Computed values

1. ScCrRh6 [P4/mmm, tetragonal]: r²SCAN states at the Fermi level 0.91 per eV per atom
2. C22H16N2O14 [P-1, triclinic]: r2SCAN+rVV10 mean Bader charge (C) 0.54 e, mean Bader charge (H) 0.34 e, mean Bader charge (O) -1.15 e, mean Bader charge (N) -0.69 e
3. BaHf2F10 [C2/c, monoclinic]: r²SCAN bulk modulus 41 GPa
4. Li4SeS [I4_1/amd, tetragonal]: r2SCAN shifted to the HSE06 gap onset of direct absorption at 1 per μm 4.88 eV, calculated onset above band gap 0.86 eV, onset of direct absorption at 10 per μm 5.44 eV, direct absorption at 589 nm 0.00 per μm, efficiency of an ideal solar cell 0.5 μm thick by direct absorption 0.0 %
5. Fr2TlFeF6 [Fm-3m]: HSE calculated least direct gap 4.10 eV, calculated band gap with spin-orbit coupling 4.07 eV
6. Ca2Rh2ZnSn3 [Cm]: r²SCAN plasma frequency 4.09 eV, rms Fermi velocity 5.69 ×10⁵ m/s, resistivity times mean free path 17.3 ×10⁻¹⁶ Ω m², lowest plasma frequency 3.47 eV, highest plasma frequency 4.86 eV, resistivity times mean free path along best axis 12.2 ×10⁻¹⁶ Ω m²
7. Mn (elemental manganese) [Im-3m, cubic]: r²SCAN volume 14.9 Å³/atom; vs measured: Mn (I-43m): volume 12.20 Å³/atom (diffraction)
8. K2SnSb2Se6 [P-3, trigonal]: r2SCAN+rVV10 field gradient Vzz (Sb) -23.3 ×10²¹ V/m², field gradient's asymmetry (Sb) 0.00, quadrupole coupling size (Sb) 306 MHz, highest NQR line (Sb) 91.9 MHz, field gradient Vzz (Se) -27.0 ×10²¹ V/m², field gradient's asymmetry (Se) 0.82
9. Cs3RhCl6 [C2/m, monoclinic]: r2SCAN+rVV10 electron density of states mass 3.6 m_e, effective density of conduction states at 300 K 1.7e+20 per cm³, distance to the next conduction band 0.01 eV, hole mass 13 m_e, hole density of states mass 19 m_e, effective density of valence states at 300 K 2e+21 per cm³
10. C17H13N3O [P-1]: r2SCAN+rVV10 shifted to the HSE06 gap onset of direct absorption at 1 per μm 3.22 eV, calculated onset above band gap 0.07 eV, onset of direct absorption at 10 per μm 3.98 eV, direct absorption at 589 nm 0.00 per μm, efficiency of an ideal solar cell 0.5 μm thick by direct absorption 1.7 %
11. GdBiBr6 [C2, monoclinic]: r2SCAN+rVV10 field gradient Vzz (Gd) 1.70 ×10²¹ V/m², field gradient's asymmetry (Gd) 0.06, quadrupole coupling size (Gd) 52.3 MHz, highest NQR line (Gd) 26.1 MHz, field gradient Vzz (Bi) 0.179 ×10²¹ V/m², field gradient's asymmetry (Bi) 0.84
12. CmIr2 [Fd-3m, cubic]: r²SCAN bulk modulus 208 GPa
13. Li4Mn3V(PO4)4 [Pm, monoclinic]: r2SCAN+U elastic constant (C44) 48.6 GPa, elastic constant (C55) 51.8 GPa, elastic constant (C66) 40.6 GPa, elastic constant (C15) -0.8 GPa, elastic constant (C25) -2.5 GPa, elastic constant (C35) 0.6 GPa
14. Sc4MnRu5 [P4/mmm, tetragonal]: r2SCAN with spin–orbit coupling magnetic anisotropy constant 0.25 MJ/m³, magnetic anisotropy energy 0.25 meV per magnetic atom
15. CdSnGe2Cl8 [P-1, triclinic]: r2SCAN+rVV10 mean electron effective mass 0.73 m_e
16. Ba2CaS3 [Immm]: r2SCAN with spin–orbit coupling r2SCAN gap with the coupling 2.51 eV
17. CsH2ClF8 [P-1, triclinic]: r²SCAN electrons per atom (filled shells, F 2p) 5.4, band centre from the valence band top (filled shells, F 2p) -2.71 eV
18. C2H5Cl [P2_1/c, monoclinic]: r2SCAN+rVV10 gap slope with pressure -112 meV/GPa, calculated gap slope with log volume 1.01 eV, calculated least direct gap slope with log volume 0.84 eV, hydrostatic bulk modulus 9.0 GPa
19. Gd3MoO7 [Pnma, orthorhombic]: r2SCAN+U volume 13.5 Å³/atom
20. TaIr [P4/mmm]: r²SCAN shear modulus 116 GPa, Young's modulus 309 GPa, Poisson ratio 0.33, density 19.6 g/cm³, hydrostatic bulk modulus 296 GPa, universal anisotropy index 0.79
21. Ca5Pd6P6 [Pmma]: r²SCAN (remark: metallic, and in good metals electrons carry most of the heat) bulk over shear modulus 2.24, longitudinal sound speed 5.41 km/s, transverse sound speed 2.86 km/s, mean sound speed 3.20 km/s, Debye temperature 358 K, minimum lattice thermal conductivity 0.87 W/(m K)
22. NaSrFeF6 [P2_12_12_1, orthorhombic]: r2SCAN+U electrons per atom (filled shells, Fe 3d) 5.5, band centre from the valence band top (filled shells, Fe 3d) -4.95 eV, electrons per atom (filled shells, F 2p) 5.7, band centre from the valence band top (filled shells, F 2p) -1.97 eV
23. Li2PbNpCl8 [P-1, triclinic]: r2SCAN+U volume 28.6 Å³/atom
24. Li2Mg6Au [P-3m1, trigonal]: r²SCAN formation energy -0.22 eV/atom